LaAu2Ag2 [I4/mmm, No. 139] was studied in SevenNet-0 (machine-learned potential), where its atomic volume equals 22.7 Å^3/atom. Within HSE06, copper germanium selenide [Cmc2_1, No. 36] is found to have an atomic volume of 21.9 Å^3/atom. As measured, Cu2GeSe3 (Cc) has a volume of 21.48 Å³/atom (293 K, diffraction). ScAgTiSe4 [Imma, No. 74] was studied in r2SCAN, where its atomic volume equals 23.8 Å^3/atom. Within r2SCAN, Ti4Nb3 [I4/mmm, No. 139] is found to have an atomic volume of 17.5 Å^3/atom. Within rev-vdW-DF2, 1T-HfTe2 [P-3m1] is found to have an atomic volume of 29.8 Å^3/atom. Within r2SCAN, BaAu2AgGa [I-4m2, No. 119] is found to have an atomic volume of 23.9 Å^3/atom. ordered In0.5Ga0.5Se [Imm2, No. 44] was studied in r²SCAN+D3(BJ), where its atomic volume equals 27.0 Å^3/atom. Within MACE-MPA-0 (machine-learned potential), Ta3Mo3Si8 [Amm2, No. 38] is found to have an atomic volume of 14.4 Å^3/atom. Cu2GeO3 [Cc] was studied in r²SCAN+D3(BJ), where its atomic volume equals 12.2 Å^3/atom. Within EAM (force field), TaTiWMo5 [P4_2/mmc, No. 131] is found to have an atomic volume of 16.1 Å^3/atom. CrPd6Ru2 [Immm, No. 71] was studied in PBEsol (remark: doubtful), where its atomic volume equals 14.0 Å^3/atom. Within PBEsol, CdBeHg2Te4 [I-42m, No. 121] is found to have an atomic volume of 30.8 Å^3/atom. Sr2CN2F2 [P-3m1, No. 164] was studied in SevenNet-l3i5+D3(BJ) (machine-learned potential), where its atomic volume equals 17.0 Å^3/atom. Nb4CrFeB4 [P4/m] was studied in LDA, where its atomic volume equals 10.9 Å^3/atom. Within r2SCAN, MoAlSb [I4mm, No. 107] is found to have an atomic volume of 17.1 Å^3/atom. Within TM, K2AgAuS2 [Amm2, No. 38] is found to have an atomic volume of 24.4 Å^3/atom.